Computed values

crystal & space group & case & observed & functional & remark & maximum zone-center phonon frequency (no LO-TO splitting) [cm^-1] \\
\hline
tetragonal CoRuY4 & I422, no. 97 & on the lattice of Sc4RuCo & - & DFT (PBEsol) & without LO-TO splitting & 248 \\
cubic SnCoFeV & F-43m, no. 216 & - & - & AM05 & without LO-TO splitting & 240 \\
Li2BaSbP & I4mm & - & - & PET-MAD-S 1.6 (machine-learned potential) & without LO-TO splitting & 363 \\
rhombohedral Cd5SSe4 & R3m, no. 160 & - & - & DFT (r2SCAN) & without LO-TO splitting & 276 \\
MgTe & Fm-3m & at 1 GPa & MgTe (phase not stated) at ambient pressure: zone-centre TO phonon = 235 cm⁻¹ (300 K, Raman spectroscopy) & DFT (r2SCAN) & without LO-TO splitting & 156 \\
orthorhombic GaAgSTe & I212121, no. 24 & - & - & DFT (r2SCAN) & without LO-TO splitting & 322 \\
cubic Lu3MgO & Pm-3m, no. 221 & +3% biaxial strain in the (111) plane, other dimensions held & - & DFT (PBEsol) & without LO-TO splitting & 327 \\
trigonal Ti2ZrTe6 & P-31m, no. 162 & - & - & DFT (LDA) & without LO-TO splitting & 261 \\
tetragonal Ag2MgSiSe4 & I-42m, no. 121 & +3% uniaxial strain along [001], other dimensions held & - & DFT (PBEsol) & without LO-TO splitting & 396 \\
monoclinic AlIn3P4 & Pm, no. 6 & - & - & DFT (PBEsol) & without LO-TO splitting & 411 \\
zinc-blende SiGe & F-43m, no. 216 & at 4.5 GPa & Si0.5Ge0.5 (diamond-type random alloy, Fd-3m): highest zone-centre phonon = 490 cm⁻¹ (film, 300 K, Raman scattering) & DFT (LDA) & without LO-TO splitting & 432 \\
orthorhombic B3N2As & C222, no. 21 & - & - & DFT (PBEsol) & without LO-TO splitting & 1042 \\